Calculations on Sc4CN [P2/m, monoclinic] with HSE06 yield a mean atomic volume of 16.8 Å3/atom. With HSE06, we obtain for CoCu5 [P2/m] a mean atomic volume of 12.1 Å3/atom. Calculations on B4AlSb3As2 [Imm2, orthorhombic] with HSE06 yield a mean atomic volume of 17.9 Å3/atom. With HSE06, we obtain for AlFeMnMo [P4mm, tetragonal] (+1.2% equibiaxial strain in (100)) a mean atomic volume of 12.5 Å3/atom. In experiments on MnSb2O6 (P-31m), the volume is 12.16 Å³/atom (298 K, diffraction). With HSE06, we obtain for MnSb2O6 (manganese antimonate) [P-31m, trigonal] a mean atomic volume of 12.2 Å3/atom. Calculations on Pd2NaH [Fd-3m, cubic] with PBEsol yield a mean atomic volume of 15.6 Å3/atom. With BEEF-vdW, we obtain for Mo2TiTa [C2/m, monoclinic] a mean atomic volume of 16.5 Å3/atom. Calculations on MoTa3 [Immm, orthorhombic] with r²SCAN yield a mean atomic volume of 17.4 Å3/atom.